Simulation summary

ScVSi4 in F222, (110) surface, 8.4 Å film
functional: MACE-MPA-0 (machine-learned potential)
E_surf: 1.71 J/m^2

Sb2S3 in R-3m, #166, neutral point defect V_S (3-fold site), 35-atom cell, S-rich
functional: vdW-DF-C09
defect formation enthalpy ΔHf: 1.72 eV

(110)-oriented zinc-blende InP surface, 12.6 Å film
functional: GGA-PBE
electron affinity χ: 4.19 eV
expt.: electron affinity 4.4 eV ((110) face, derived from the photoelectric threshold)

CsBe2BO3F2 in R32, #155, point defect Ge_B, 1 in 4
functional: GGA-PBE
total spin magnetic moment of the cell: 1 Bohr magnetons

NbMo2 in Fmmm, (100) surface, 6.4 Å film
functional: GGA-PBE
remark: doubtful: the cells may differ in a second way, such as a distortion that only some of them made, so their differences needn't come from the stated change
density of states within about 0.2 eV of the Fermi energy: 1.416 states/eV per atom

(001)-oriented ZrTiO4 surface in P2/c, #13, 10.3 Å film
functional: GGA-PBE
E_surf: 0.95 J/m^2

(110)-oriented Ni surface in Fm-3m, #225, 3.7 Å film
functional: DFT-LDA
density of states within about 0.2 eV of the Fermi energy: 2.084 states/eV per atom
spin polarisation in the vicinity of the Fermi level: -83.26 %
maximum site-projected spin moment: 0.797 Bohr magnetons

AlB2P3 in Cmc21, (110) surface, 5.2 Å film
functional: DFT-LDA
ionization energy: 5.66 eV

(010)-oriented IrNiSi2 surface in Pmc21, #26, 17.9 Å film
functional: GGA-PBE
density of states within about 0.2 eV of the Fermi energy: 0.329 states/eV per atom

InGa3S4 in P3m1, #156, neutral point defect V_In, 32-atom cell
functional: r2SCAN+D3(BJ)
avg. 1NN radial relaxation around the defect (+ outward, − inward): 0.107 Å
maximum host-atom displacement Δr_max: 1.229 Å

K2TaNbO6 in Fm-3m
functional: HSE06@PBE
calculated largest energy gap near the Fermi level: 3.644 eV
calculated HOMO-LUMO energy gap ΔEHL: 3.644 eV
expt.: KTa0.5Nb0.5O3 (alloy): band gap 3.6 eV

AlBSb2 in P-4m2
functional: GGA-PBEsol
remark: doubtful: the cell and its end members may not have kept one structure
energy relative to the composition-weighted average of BSb and AlSb in their F-43m forms: 185.0 meV atom⁻¹